We ran r2SCAN+rVV10 on Ga3Te2S (I4/mmm) (at 3 GPa) and found that its DOS within ~0.2 eV of EF is 0.381 states/eV per atom.
When CdI2-type magnesium iodide (No. 164) is calculated with optB88-vdW (remark: without LO-TO splitting), the maximum zone-center phonon frequency (no LO-TO splitting) is 266 cm-1.
We ran DFT (r2SCAN) on monoclinic WMo₃N₂ (No. 8) (-3% equibiaxial strain in (001)) and found that its atomic volume is 11.8 Å³/atom.
When Al2PAs (P3m1) is calculated with DFT (PBEsol), the crystal density is 3.064 g/cc, the mean NN distance is 2.400 Å, the cell length a is 3.935 Å, the c is 12.92 Å and the Al-site bond length averaged over the 4 nearest neighbours is 2.414 Å.
We ran mBJ on orthorhombic Sr₂BiNbO₆ (No. 25) and found that its calculated minimum direct energy gap is 2.543 eV.
We ran DFT (PBEsol) on monoclinic Si₂GeN₄ (No. 11) (remark: doubtful) and found that its electron band mass is 0.43 m_e.
We ran DFT (PBE) on wurtzite ZnSe (P63mc) and found that its atomic volume is 23.6 Å³/atom. Experiment gives it a volume of 22.39 Å³/atom (diffraction).
When monoclinic CoZnO₂ (No. 8) is calculated with revPBE (remark: doubtful: it includes the strain energy of another functional's geometry), the formation energy per atom is -0.89 eV/atom.